Calculated properties

Au-Sn compound AuSn2 (space group R-3m)
functional: DFT-PBEsol
enthalpy of formation: -0.15 eV atom⁻¹
measured: AuSn2 (Pbca): formation enthalpy = -10.14 kcal/mol (298.15 K)

lead tin telluride (Pb5SnTe6) (space group C2/m), +2.25% biaxial strain parallel to (100), zero out-of-plane strain
functional: GFN1-xTB (tight binding)
lowest zone-center optical phonon frequency (negative if imaginary): -29.26 cm^-1

ordered In0.5Al0.5P0.5As0.5 (space group Pmm2), uniaxial strain ε = -1.5% along [001]
functional: hybrid DFT (HSE06)
computed smallest valence-to-conduction band gap at the same k-point: 1.671 eV
ΔE vs. the undeformed cell: 1.143 meV atom⁻¹
σ_uniaxial (tensile > 0): -0.990 GPa

lead molybdenum fluoride (PbMoF6) (space group R-3m), in the BaMoF6 lattice
functional: DFT-PBEsol
lowest zone-center optical phonon frequency (negative if imaginary): 62.11 cm^-1

Nb-Ta-Mo compound Nb4Ta3Mo2 (space group P-3m1), in the Nb4W3Mo2 lattice
functional: DFT (r2SCAN)
remark: without LO-TO splitting
top zone-centre optical mode: 233 cm^-1

gallium tin bismuth selenide (Ga4SnBi2Se) (space group I-42m)
functional: DFT (LDA)
cell volume per atom: 28.1 Å³/atom

MgGe4O9 (space group C2)
functional: r2SCAN+rVV10
enthalpy of formation: -1.95 eV atom⁻¹

Sc-Rh-Ni-Hg compound ScRhNiHg (space group F-43m)
functional: DFT (r2SCAN)
density ρ: 10.71 g cm⁻³
⟨dNN⟩: 2.737 Å
lattice parameter a: 6.321 Å
average Hg-site bond length (8 nearest neighbors): 2.737 Å

Mo-Ni-Al compound MoNi2Al (space group P4/mmm)
functional: DFT (LDA)
cell volume per atom: 11.8 Å³/atom

Ca-Pt-Ga compound CaPtGa6 (space group P4/mmm)
functional: BLYP
remark: doubtful: it includes the strain energy of another functional's geometry
enthalpy of formation: -0.36 eV atom⁻¹

platinum telluride (PtTe) (space group Cmcm)
functional: PET-OMAD-S (machine-learned potential)
cell volume per atom: 21.7 Å³/atom
measured: PtTe (P63/mmc): volume = 19.93 Å³/atom (diffraction)

vanadium titanium rhenium sulfide (V2TiReS8) (space group Pmm2)
functional: DFT (LDA)
magnetic moment per atom: 0.07 μB/atom